Computed values

## (301)-oriented perovskite HoCrO3 surface
r2SCAN meta-GGA results
remark: may be polar
surface energy: 1.95 J/m²

## Mg2TeO5 in C2/c
evGW0 results
computed band gap: 5.87 eV

## barylite-1O (BaBe2Si2O7)
r2SCAN meta-GGA results
bulk modulus: 93 GPa

## (100)-oriented HfMoN surface in P4/nmm, #129
the study of adsorption in HSE06 (starting from r2SCAN's structures) results
adsorption energy of O by HSE06: -2.114 eV

## natisite-type Li2VSiO5
r2SCANh results
remark: the magnetic order is undecided
largest atomic moment: 0.71 μB
magnetisation: 0.00 T
lead of parallel spins over the best other order: -1 meV per magnetic atom
experimental value: ordered moment 0.63 μB (for V, at 1.44 K, by neutron diffraction, on a powder)

## Ti3Sn2O10 in Cmm2, #35
r2SCAN meta-GGA results
computed least direct gap: 2.20 eV

## K2NiF4-type Ba2ZrO4
HSE06 hybrid DFT results
computed least direct gap: 4.78 eV

## ZrFe3Si2 in C2/m, #12
r2SCAN meta-GGA results
density: 6.36 g/cm³
energy above competing phases: 28 meV/atom
cohesive energy: 5.29 eV/atom
states at Fermi level: 0.40 per eV per atom

## Ag2In2TeSe3 in C2, #5
HSE06 hybrid DFT results
computed least direct gap: 0.93 eV
computed band gap with spin-orbit coupling: 0.82 eV

## CaCe2P3 in P-3m1, #164
r2SCAN meta-GGA results
density: 4.53 g/cm³
energy above competing phases: 13 meV/atom
cohesive energy: 4.96 eV/atom
states at Fermi level: 1.52 per eV per atom

## Ba2MgCl6 in P212121, #19
HSE06 hybrid DFT results
computed least direct gap: 6.38 eV

## (111)-oriented L12 Cu3Au surface
RPBE results
work function: 4.68 eV